First-principles data

We ran PBEsol on Ga substituting for Ge (site 3 of 3) in Pd4GeSi [P-6] (1 in 6) (remark: doubtful: it includes the strain energy of another functional's geometry) and found that its energy of substitution is -0.2 eV.

We ran PBE+D3(BJ) on a neutral Se-on-Mo antisite (Se_Mo) in TaMoS2Se2 [#187] (calculated in a cell of 24 atoms) and found that its average nearest-neighbor outward relaxation at the defect site is 0.110 Å and its largest host-atom relaxation distance is 0.176 Å.

We ran r2SCAN on a neutral Se vacancy (site 2 of 8) in Cd5Hg2ZnSe8 [P1] (32-atom cell) and found that its average nearest-neighbor outward relaxation at the defect site is -0.229 Å and its largest host-atom relaxation distance is 1.272 Å.

When the (11-20) InGaS3 surface [#161] (film 9.5 angstroms in thickness) is calculated with PBEsol, the electron affinity χ is 5.4 eV.

We ran HSE06@PBE on the (1 1 0) zircon-type HfSiO4 surface (film 7.0 angstroms in thickness) and found that its theoretical smallest direct gap is 6.083 eV.

We ran PBE on a neutral Se vacancy defect (Vac_Se) (site 3 of 3) in a sheet of SnPt2S3Se3 (calculated in a cell of 27 atoms) (remark: doubtful) and found that its electron affinity χ is 4.9 eV.

We ran PET-OMat-S (machine-learned potential) on CsSnI2Br perovskite [P4/mmm] and found that its Voigt–Reuss–Hill shear modulus is 7.66 GPa, its VRH-averaged elastic modulus E is 20.03 GPa, its highest zone-center phonon frequency of the computed cell is 46.83 cm-1, its Hill-averaged Poisson ratio is 0.307, its polycrystalline longitudinal sound velocity is 2.579 km/s and its aggregate shear-wave velocity VS is 1.360 km/s.

When the (100) surface of HfTiO4 [Pmn21] (5.8 Å film) is calculated with PBE, the ionisation energy is 7.5 eV.

When the (11-20) MgZn2S3 surface [#160] (film 7.7 angstroms in thickness) is calculated with PBE, the electron affinity χ is 3.3 eV.

When a sheet of Zr2PtSe2S4 is calculated with r2SCAN, the CBM effective mass is 0.84 mₑ.

We ran mBJ on P substituting for O (site 2 of 4) in LaYNb2O8 [C2] (12.5% P) (remark: doubtful) and found that its theoretical maximum gap around the Fermi energy is 1.559 eV.

We ran PBE on a Pb-for-Ga substitution (Pb_Ga) (site 1 of 3) in Ga3AlAs4 [#8] (1/12 substitution) and found that its lattice parameter a is 15.20 Å, its b lattice parameter is 4.108 Å, its cell parameter along the c axis is 7.109 Å, its average nearest-neighbor distance at the 4-coordinate dopant site is 2.741 Å and its per-atom volume change ΔV/V0 is 2.713 %.

We ran PBE+D3(BJ) on In2GaS4 [#156] and found that its density of states within about 0.4 eV of the Fermi energy is 0.360 states/eV per atom.

We ran WC on a Mo-for-Ti substitution (Mo_Ti) in TiNbC2 [#166] (1/7 substitution) and found that its density of states within about 0.4 eV of the Fermi energy is 0.339 states/eV per atom.

We ran HSE06+D3(BJ) on a Ga-for-Al substitution (Ga_Al) (4-fold site) in Al2NP [#160] (1/26 substitution) and found that its theoretical maximum gap around the Fermi energy is 0.222 eV and its theoretical gap between the highest occupied and lowest unoccupied levels is 0.222 eV.

When B20 RhGe [#198] is calculated with PBEsol (remark: doubtful), the density of states within about 0.4 eV of the Fermi energy is 0.328 states/eV per atom.

We ran LDA on a sheet of β-InSe [#194] (layer count 2) and found that its ionisation energy is 5.9 eV.

We ran PBE on cubic perovskite BaZrO3 and found that its lattice parameter a is 4.236 Å, its density is 6.042 g/cm^3, its mean nearest-neighbor separation is 2.293 Å and its average nearest-neighbor distance around Ba (CN = 12) is 2.995 Å. In the lab, it shows a = 4.192 Å (cubic perovskite, powder, 300 K, X-ray diffraction) and a density of 6.26 g/cm³ (cubic, theoretical (X-ray) density).

We ran PET-OMat-S+D3(BJ) (machine-learned potential) on In2ScAlN4 [P2/m] and found that its bulk modulus B0 is 199 GPa.

We ran PBEsol on the (0 1 0) Cd2Zn2Se3Te surface [#8] (film 8.4 angstroms in thickness) and found that its surface energy σ is 0.2 J m⁻².

We ran r2SCAN+rVV10 on a neutral Te vacancy defect (Vac_Te) in a sheet of InTe (calculated in a cell of 36 atoms) and found that its ionisation energy is 5.5 eV.

We ran PBE+D4 on the (1 0 0) HInO2 surface [#31] (film 10.0 angstroms in thickness) (remark: doubtful: it includes the strain energy of another functional's geometry) and found that its surface energy σ is 1.3 J m⁻².

We ran PBEsol on the (1 0 0) C38-type MnAlGe surface (film 7.7 angstroms in thickness) and found that its surface energy σ is 1.7 J m⁻².

We ran rev-vdW-DF2 on a sheet of SiMoN2H4 [#38] (1 ML) and found that its cleavage energy is 0.2 J m⁻².